Calculated properties

r²SCAN+D3(BJ) gives orthorhombic Bi2Se3 a formation enthalpy of -0.4 eV/atom. In experiments on Bi2Se3 (R-3m), the formation enthalpy is -33.45 kcal/mol (298 K, thermochemical measurement).
PBEsol predicts that Ti3Mo3Ge2Si (space group P-62m, No. 189) (ε_[0001] = -1%, uniaxial) has a V/N of 15 A^3/atom.
HSE06+D3(BJ) predicts that AgAuS2 (space group C2/m) (+1% uniaxial strain along [100]) has a V/N of 20 A^3/atom.
PBEsol gives Sc2TaNbO8 (space group P2) a static dielectric constant ε_0 of 25.
HSE06 predicts that ordered Ge0.375Si0.625 (space group R3m, No. 160) (ε_[0001] = +0.8%, uniaxial) has a calculated minimum direct band gap of 1.537 eV, an E(ε) − E(0) of 0.751 meV/atom and a uniaxial stress (+ tensile, − compressive) of 1.425 GPa.
HSE06 gives Pt2Cu2InSn (space group I4mm) (remark: without LO-TO splitting) a highest-frequency Γ mode without LO–TO splitting of 200 cm⁻¹.
HSE06 gives GaGeP (space group P3m1) (+3% shear strain between [0001] and [11-20]) a mean nearest-neighbor separation of 2.368 angstrom, a minimum first-shell distance around Ge of 2.351 angstrom and a longest Ge–neighbour distance in the first coordination sphere of 2.473 angstrom.
PET-MAD-S 1.6 (machine-learned potential) predicts that Mg3Hg2ZnTe6 (space group P3m1, No. 156) (remark: without LO-TO splitting) has a highest-frequency Γ mode without LO–TO splitting of 283 cm⁻¹.
HSE06 gives TiGeO4 (space group I-4m2, No. 119) (under biaxial strain of -1% in the (001) plane) a strain perpendicular to the (001) plane of 1.183 %.
EAM (force field) gives Cu7Al (space group Fm-3m, No. 225) a V/N of 12 A^3/atom.
r²SCANh+SOC gives ordered MgSe0.8Te0.2 (space group R3m, No. 160) a calculated minimum direct band gap of 2.385 eV.
PBEsol predicts that Y4N3 (space group Pm-3m, No. 221) has a density of states N(E) averaged over approximately E_F ± 0.2 eV of 0.359 states/eV per atom.
r²SCAN gives NiAu2CuSn2 (space group Immm) a frequency of the lowest Γ-point optical mode (negative values denote imaginary frequencies) of 50.97 cm⁻¹.
HSE06 predicts that ordered AlP0.75Sb0.25 (space group I-42m, No. 121) has a calculated band gap E_g of 1.7 eV.
AM05 predicts that SrZnGa4 (space group P6/mmm, No. 191) has a V/N of 20 A^3/atom.
GAM gives ZrNbSi (space group Ima2, No. 46) a calculated band gap E_g of 0.0 eV.
LAK gives In6PAs4Sb (space group P3m1) a V/N of 31 A^3/atom.
rev-vdW-DF2 gives SrRh3Ga2 (space group P6/mmm, No. 191) a G_H of 64.05 GPa, a Young's modulus E in the Hill approximation of 165.0 GPa, a C11 of 197.2 GPa, a C12 of 66.01 GPa, a C13 of 107.2 GPa and a C33 of 227.7 GPa.
HSEsol gives ordered Ba0.5Ca0.5Y2 (space group P4/mmm, No. 123) (remark: without LO-TO splitting) a highest-frequency Γ mode without LO–TO splitting of 165 cm⁻¹.
HSE06 gives ordered Ge0.25Sn0.625Si0.125 (space group Cmm2, No. 35) (under biaxial strain of +3% in the (001) plane) a density of states N(E) averaged over approximately E_F ± 0.2 eV of 0.066 states/eV per atom, an E(ε) − E(0) of 14.67 meV/atom and a mean in-plane normal stress in the tension-positive convention of 2.261 GPa.
PET-MAD-S 1.6 (machine-learned potential) predicts that MoVB4 (space group P6/mmm, No. 191) (remark: without LO-TO splitting) has a highest-frequency Γ mode without LO–TO splitting of 831 cm⁻¹.
r²SCAN+D3(BJ) gives PtN2O2 (space group R-3m, No. 166) (under 2 GPa pressure) a frequency of the lowest Γ-point optical mode (negative values denote imaginary frequencies) of 77.20 cm⁻¹.
vdW-DF-cx predicts that CaWO4 (space group P2/c) (+1.6% biaxial strain in the (100) plane) has a V/N of 13 A^3/atom. In the lab, unstrained CaWO4 (I41/a) shows a volume of 13.03 Å³/atom (diffraction).
r²SCAN predicts that TiZnIn2 (space group P4/mmm, No. 123) has a phonon-limited in-plane resistivity ρ_ab at 300 K of 10.68 μΩ-cm, a phonon contribution to the c-axis resistivity at 300 K of 9.846 μΩ-cm, an electron-phonon coupling strength λ of 0.169 and an electronic MFP λ_e (T = 300 K) of 17.00 nm.